First-principles data

olivine-type Ca2GeO4 by r2SCANh → cell volume per atom 14.4 Å^3/atom [experimental value: volume 14.46 Å³/atom (295 K, diffraction)]
Sr2CuGaO3S [P4/nmm, tetragonal] by perturbation theory (r2SCAN) → ε∞ (AMSET input) 4.9
MnV2TeO7 [P-1, triclinic] by r2SCAN meta-GGA → total magnetic moment per atom 0.64 μB per atom
Y2InSe [Cmcm, orthorhombic] by r2SCAN meta-GGA → cell volume per atom 26.1 Å^3/atom
Li2HfP2 [P-4m2, tetragonal] by r2SCAN+rVV10 → bulk modulus B0 59 GPa
MgBeSn2P4 [I-4, tetragonal] by ensemble Monte Carlo (on r2SCAN's valleys corrected by HSE06) → drop in electron drift velocity from its peak to its value at twice the peak field 4 %, peak electron drift velocity 0.835 10⁷ cm/s, field strength at which the electron drift velocity rises to 90% of its maximum 27 kV/cm, electron mobility parallel to the electric field (Monte Carlo) 570 cm²/Vs, average energy per electron in an electric field of 100 kV/cm 0.148 eV, average electron velocity over the first 50 nm at 100 kV/cm 0.90 10⁷ cm/s
SrMg2O3 [Immm, orthorhombic] by r2SCAN meta-GGA → formation energy from the elements -2.90 eV/atom
Nb5Ir [Cmmm, orthorhombic] by phonons alone in PBEsol, at 300 K, with spin-orbit coupling → phonon contribution to the electrical resistivity at 300 K, including spin-orbit effects 10.61 μΩ-cm, electronic mean free path ℓ at T = 300 K with spin–orbit interaction 10.7 nm
Sr2CuGa (001) surface [Amm2, orthorhombic] by r2SCAN meta-GGA → specific surface energy 0.42 J/m^2
In3GaO6 [R3, rhombohedral], temperature: 300 by Boltzmann equation in r2SCAN → lattice thermal conductivity (κxx + κyy + κzz)/3 at 300 K (r2SCAN, BTE) 10.65 W/(m K), minimum principal component of κph(300 K) from the BTE at the r²SCAN level 10.40 W/(m K), highest-to-lowest directional ratio of lattice thermal conductivity κl at 300 K obtained by solving the BTE with r2SCAN force constants 1.04, mean phonon Γ/ω at 300 K (r2SCAN BTE) 2.07 %, off-diagonal share of the lattice thermal conductivity at 300 K from r2SCAN Boltzmann transport 3.34 %
Al2GeTe [I-42d] by HSE06 with spin-orbit coupling → computed band gap Eg 1.45 eV
Ca2SnO4 [Pbam, orthorhombic] by Boltzmann equation in r2SCAN → off-diagonal share of the lattice thermal conductivity at 300 K from r2SCAN Boltzmann transport 3.07 %, highest-to-lowest directional ratio of lattice thermal conductivity κl at 300 K obtained by solving the BTE with r2SCAN force constants 1.95, lattice thermal conductivity along the least conductive direction at 300 K (r2SCAN) 8.68 W/(m K), mean phonon Γ/ω at 300 K (r2SCAN BTE) 1.41 %, lattice thermal conductivity (κxx + κyy + κzz)/3 at 300 K (r2SCAN, BTE) 11.47 W/(m K)
Ba2GdCu3O6 [P4/mmm, tetragonal] by r2SCAN+U, with HSE06's ε∞ → maximum phonon frequency ω_max at Γ (with NAC) 670 cm⁻¹, static birefringence 0.089
PrPdGa3 [I-4m2, tetragonal] by r2SCAN meta-GGA → density 7.89 g/cm³, E_compound − E_competing phases 37 meV atom⁻¹, DOS at EF 0.35 per eV per atom
Ti2Ge [P63/mmc, hexagonal] by r2SCAN meta-GGA → transport spin polarisation Pt (negative for minority spin) 0.00 %, ωp,min over all directions 0.58 eV, largest plasma energy ħω_p along any direction 0.77 eV, electron mean free path–resistivity product λρ_0 265.2 10⁻¹⁶ Ω m², resistivity–mean free path product along the most favorable axis 203.8 10⁻¹⁶ Ω m², ρ × λ (worst-case axis) 312.2 10⁻¹⁶ Ω m²
ScTaN2 [P63/mmc] by r2SCAN, Reuss's bound at 300 K → bulk modulus (Reuss bound) at 300 K calculated with r²SCAN 282.8 GPa